Formula & Space group & Case & Method & Remark & Maximum zone-center phonon frequency (no LO-TO splitting) [1/cm] & experiment \\
\hline
Ir2Si & P-62m & - & DFT-HSE06 & without LO-TO splitting & 454 & - \\
NbPt$_2$ & Immm, orthorhombic & - & BEEF-vdW & without LO-TO splitting & 187 & - \\
Ga3BNSb3 & Cm & - & MACE-MPA-0 (machine-learned potential) & doubtful: it relaxed to a cell whose proportions differ from the given one's by over 8%; without LO-TO splitting & 734 & - \\
CaMg2Ag2 & I4/mmm & - & DFT-HSE06 & without LO-TO splitting & 266 & - \\
greenockite (cadmium sulfide) & - & [0001] axis strained uniaxially by -2% & DFT-PBEsol & without LO-TO splitting & 298 & CdS (F-43m): highest zone-centre phonon = 246 cm⁻¹ (film, 4.1 nm, 100 K, in situ resonant Raman) \\
NbIrTiAl & F-43m, cubic & constrained to the NbIrCuAl lattice & DFT-HSE06 & without LO-TO splitting & 354 & - \\
Sr$_2$Hg$_2$PAs & P-6m2, hexagonal & - & PET-OMat-S (machine-learned potential) & without LO-TO splitting & 143 & - \\
manganese disulfide (MnS$_2$) & P-3m1, trigonal & - & r2SCAN+rVV10 & without LO-TO splitting & 385 & MnS2 (pyrite, Pa-3): highest zone-centre phonon = 480 cm⁻¹ (powder, Raman scattering in diamond anvil cell) \\
HfRuRhGa & F-43m & +3% biaxial strain in the (001) plane & DFT-HSE06 & without LO-TO splitting & 226 & - \\
Cu$_2$In & Fd-3m, cubic & - & PET-OMat-S (machine-learned potential) & without LO-TO splitting & 287 & - \\
In$_4$GaAsSb$_4$ & R3m, rhombohedral & at a pressure of 4.5 GPa & DFT-r2SCAN & without LO-TO splitting & 231 & - \\
Zr2SiPTe2 & P-4m2, no. 115 & - & HSE06+D3(BJ) & without LO-TO splitting & 393 & - \\